With GGA-PBE, we obtain for Mo2C [Pbcn] a mean atomic volume of 12.5 A^3/atom.

With vdW-DF3-opt2, we obtain for K3SbS4 [Cmc21] an E_form of -0.95 eV/atom.

In experiments on AgAlSe2 (I-42d), a = 5.968 Å. Calculations on chalcopyrite AgAlSe2 [I-42d] with r²SCAN0 yield a unit cell dimension a of 6.003 angstrom and a unit-cell parameter c of 10.872 angstrom.

Experiment gives VAlTe2O8 (P21/c) a band gap of 2.9 eV (UV-vis diffuse reflectance). With RPBE, we obtain for VAlTe2O8 [P2_1/c] (remark: it relaxed far from the starting structure) a theoretical energy gap of 3.00 eV.

In experiments on Sn4Ni3 (C2/m), the volume is 17.86 Å³/atom (diffraction). Calculations on Sn4Ni3 [C2/m] with AM05 yield a mean atomic volume of 17.4 A^3/atom.

With PBE+D3, we obtain for Ba5Nb4O15 [P-3m1] an electronic contribution to the dielectric constant of 5.04.

Calculations on CdCl2-type CoCl2 with GGA-PBE (remark: in its own antiferromagnetic order) yield a magnetization M of 0.00 μ_B/atom.

With PBE0, we obtain for Ba2B6O9(OH)4 [P21] a theoretical Eg^dir of 7.92 eV.

In the lab, Rh3Ta (Pm-3m) shows a = 3.86 Å (L1_2). Calculations on L12 Rh3Ta [Pm-3m] with HSEsol yield a unit cell dimension a of 3.821 angstrom.

Calculations on Tl3AsSe3 [R3m] with BLYP, Reuss's bound, as under hydrostatic pressure (remark: it relaxed far from the starting structure) yield a K0 of 2 GPa.

In the lab, AgZr (P4/nmm) shows a volume of 19.85 Å³/atom (diffraction). With LAK, we obtain for B11 AgZr a mean atomic volume of 21.4 A^3/atom.

Calculations on spinel Ge3N4 (with r2SCAN cell and atomic positions) with LAK yield a theoretical energy gap of 3.12 eV.

In the lab, MgNaF3 (Pnma) shows a = 5.481, b = 7.638, c = 5.332 Å (100 K, diffraction, on the paper's own axes). With r²SCAN, we obtain for orthorhombic perovskite MgNaF3 a unit cell dimension a of 5.483 angstrom, a b of 7.623 angstrom and a unit-cell parameter c of 5.319 angstrom.

As measured, VCl3 (R-3) has a = 6.045 Å (FeCl3 type, X-ray powder diffraction). Calculations on VCl3 [R-3] with MS2 yield a unit cell dimension a of 6.091 angstrom and a unit-cell parameter c of 18.498 angstrom.

Calculations on hexagonal ReB2 with r²SCAN yield an energy required to separate the solid into free neutral atoms of 7.03 eV/atom.

In experiments on LaSi2 (I41/amd), the formation enthalpy is -44.4 kcal/mol (298 K). With r²SCAN0, we obtain for alpha-ThSi2-type LaSi2 an E_form of -0.73 eV/atom.

When SrSe (Fm-3m) is measured, the electronic permittivity is 4.24. Calculations on rock-salt SrSe with r²SCAN yield an electronic contribution to the dielectric constant of 4.69.

Calculations on ZnCr2O4 [Fd-3m] (on the r2SCAN+U structure) with LC-ωPBE yield a theoretical Eg^dir of 10.23 eV.

Calculations on cubic RbBH4 [F-43m] with rVV10 yield a mean atomic volume of 13.4 A^3/atom.

Calculations on empressite (AgTe) with BLYP (remark: it relaxed far from the starting structure) yield an E_form of -0.09 eV/atom.

Experiment gives WCoBa2O6 (Fm-3m) a volume of 13.30 Å³/atom (diffraction). With PBE0, we obtain for double perovskite WCoBa2O6 a mean atomic volume of 13.3 A^3/atom.

When AlN (P63mc) is measured, the volume is 10.43 Å³/atom (diffraction). Calculations on AlN [F-43m] with GGA-PBEsol yield a mean atomic volume of 10.5 A^3/atom.

Calculations on CoBaF4 [Cmc2_1] with GGA-PBEsol yield an electronic contribution to the dielectric constant of 3.27.

Experiment gives BP (F-43m) a band gap of 2.0 eV (300 K). Calculations on zinc-blende BP [F-43m] (with r2SCAN cell and atomic positions) with LC-ωPBE yield a theoretical energy gap of 6.53 eV.